DFT results

| compound | space group | case | functional | result | measured |
|---|---|---|---|---|---|
| InSe | - | nanosheet | r2SCAN+D3(BJ) | calculated smallest direct gap 2.000 eV | - |
| Be2HgSe3 | Cc | - | r2SCAN | calculated smallest direct gap 2.033 eV | - |
| SeS2 | P-3m1 | - | sX-LDA | calculated smallest direct gap 0.908 eV | - |
| Pb3Zn4Te7 | Cm | - | HSE06 | calculated smallest direct gap 1.575 eV | - |
| 2H delafossite AgAlO2 | - | - | HSE06 | calculated smallest direct gap 4.205 eV; median energy of the optical transitions 6.880 eV | - |
| BaIn2O4 | R-3m | - | HSE06+D3 | calculated smallest direct gap 2.712 eV | BaIn2O4 (monoclinic, P21/c): band gap 2.8 eV (powder, diffuse reflectance) |
| CsAgCdTe2 | I-4m2 | - | GW (G₀W₀@r2SCAN) | calculated smallest direct gap 2.021 eV; median energy of the optical transitions 5.435 eV | - |
| Cu3TaS3Te | R3m | uniaxial strain ∥ [1-100]: +2%, transverse dimensions constant | B3LYP | calculated smallest direct gap 3.491 eV | - |
| Pb3SnTe4 | C2/m | (001)-plane biaxial strain: -0.5% | PBEsol | calculated smallest direct gap 0.387 eV | - |
| C4H12Ge | Pnma | - | HSE06+D3(BJ) | calculated smallest direct gap 6.880 eV; hole mass (harmonic mean over directions) 2.292 m_e | - |
| cristobalite-type GeO2 | P41212 | - | GW (G₀W₀@HSE06) | calculated smallest direct gap 7.197 eV | GeO2 (rutile, P42/mnm): band gap 4.68 eV |
| Ga2Al2B3As7 | R3m | (0001)-plane biaxial strain: +1.5% | HSE06 | calculated smallest direct gap 0.859 eV; energy relative to the unstrained cell 5.046 meV/atom; mean in-plane stress, positive in tension 2.849 GPa | - |
| C7H6N4Se | P-1 | - | r2SCAN+D3(BJ) | calculated smallest direct gap 1.985 eV | - |
| CsK2Ag3C6 | C2/m | - | GW (G₀W₀@r2SCAN) | calculated smallest direct gap 4.582 eV | - |
| Na2SeO4 | Cmcm | -0.75% uniaxial deformation along [010] | r2SCAN | calculated smallest direct gap 4.383 eV | - |
| C14H24Pb2 | C2/m | - | DSH | calculated smallest direct gap 7.391 eV | - |
| C14H24Sn2 | C2/m | - | GW (G₀W₀@r2SCAN) | calculated smallest direct gap 7.515 eV | - |
| Rb2SeCl6 | Fm-3m | - | HSE06 | calculated smallest direct gap 3.615 eV; hole mass (harmonic mean over directions) 2.335 m_e; shear modulus (Hill average) 6.42 GPa; Young's modulus (Hill average) 16.28 GPa; elastic constant C11 18.58 GPa; elastic constant C12 8.18 GPa | - |
| CsCdCoH6 | P312 | under an applied pressure of 12 GPa | MN12-L | calculated smallest direct gap 2.102 eV | - |
| NaBa4Ta3O12 | Im-3m | applied [110]–[001] shear of +1.5% | HSE06 | calculated smallest direct gap 4.630 eV; energy relative to the unstrained cell 0.821 meV/atom; shear stress 1.236 GPa | - |
| TiPt2S5Se | Cm | -0.75% uniaxial deformation along [100] | HSE06+D3(BJ) | calculated smallest direct gap 1.342 eV | - |
| Ca3MgS4 | Cmmm | - | GW (G₀W₀@r2SCAN) | calculated smallest direct gap 4.547 eV; median energy of the optical transitions 8.666 eV | - |
| Te2PtS6 | C2/m | +1.5% uniaxial strain along [010], other dimensions held | HSE06+D3 | calculated smallest direct gap 1.533 eV; energy relative to the unstrained cell 1.992 meV/atom; uniaxial stress, positive in tension 1.871 GPa | - |
| sphalerite-type CdTe | - | applied [001]–[110] shear of +3% | HSE06 | calculated smallest direct gap 1.424 eV; energy relative to the unstrained cell 2.037 meV/atom; shear stress 0.614 GPa | unstrained CdTe (F-43m): band gap 1.56 eV (0 K) |